Volume, by material and method

C8H4Cu3IN8 (C2/m). Calculations give 11.39 Å³/atom with r²SCAN+rVV10. Measurements give 11.85 Å³/atom (180 K, diffraction), 11.83 Å³/atom (100 K, diffraction) and 11.94 Å³/atom (220 K, diffraction).

C5H5O3N (P-1). Calculations give 9.205 Å³/atom with r²SCAN+D3(BJ), 9.254 Å³/atom with rVV10 and 9.03 Å³/atom with r²SCAN+rVV10. Experiment gives 10.03 Å³/atom (293 K, diffraction).

NiCrO4 (Cmcm). Calculations give 11.08 Å³/atom with DFT (PBEsol), 10.47 Å³/atom with DFT-LDA, 11.33 Å³/atom with r2SCAN meta-GGA, 11.7 Å³/atom with HSE06 hybrid DFT and 11.73 Å³/atom with DFT (PBE). Measurements give 11.57 Å³/atom (diffraction) and 11.51 Å³/atom (diffraction).

CsSbF6 (R-3). Calculations give 20.36 Å³/atom with DFT (PBE), 18.28 Å³/atom with DFT (PBEsol), 18.87 Å³/atom with PET-OMAD-S (machine-learned potential), 19.89 Å³/atom with HSE06 hybrid DFT and 19.89 Å³/atom with PBE0. In the lab it is 18.62 Å³/atom (diffraction).

Zr2Ga3 (Fdd2). Calculations give 17.55 Å³/atom with DFT (PBEsol), 17.78 Å³/atom with r²SCAN+rVV10 and 17.94 Å³/atom with r2SCAN meta-GGA. In the lab it is 17.85 Å³/atom (diffraction).

LaCrAsO (P4/nmm). Calculations give 18.9 Å³/atom with r2SCAN meta-GGA. In the lab it is 18.34 Å³/atom (300 K, diffraction).

K2ZnBr4 (P21). Calculations give 32.05 Å³/atom with r²SCAN+rVV10. Measurements give 32.63 Å³/atom (144 K, diffraction).

YSnF7 (P21). Calculations give 14.9 Å³/atom with rev-vdW-DF2, 14.42 Å³/atom with r²SCAN+rVV10, 14.93 Å³/atom with r2SCAN meta-GGA and 14.77 Å³/atom with r²SCAN0. Measurements give 14.43 Å³/atom (293 K, diffraction).